Calculated properties

We ran r²SCAN on rhombohedral Y$_2$ZnNi$_3$ (space group #166) and found that its E$_{form}$ is -0.35 eV/atom.

When CdSbSe3 (space group R-3) is calculated with rVV10, the E$_{form}$ is -0.18 eV/atom.

When monoclinic NaAgO$_2$ (space group #12) is calculated with HSE06, the E$_{form}$ is -0.59 eV/atom.

We ran MACE-MPA-0 (machine-learned potential) on Mg4NbS4O (space group Cm) and found that its E$_{form}$ is -1.28 eV/atom.

When PdSn2 (space group Fm-3m) is calculated with PBEsol, the E$_{form}$ is -0.43 eV/atom. Experimentally, PdSn2 (I41/acd) has a formation enthalpy of -150 kJ/mol, or -0.518 eV per atom (at 300 K, by direct drop calorimetry).

We ran PBEsol on tetragonal AlGa$_4$N$_5$ (space group #87) and found that its E$_{form}$ is -0.39 eV/atom.

We ran r2SCAN+D3(BJ) on triclinic H$_2$GaCl$_5$ (space group #1) and found that its E$_{form}$ is -0.97 eV/atom.

We ran PBEsol on Ta4WN5 (space group P-6m2) and found that its E$_{form}$ is -1.11 eV/atom.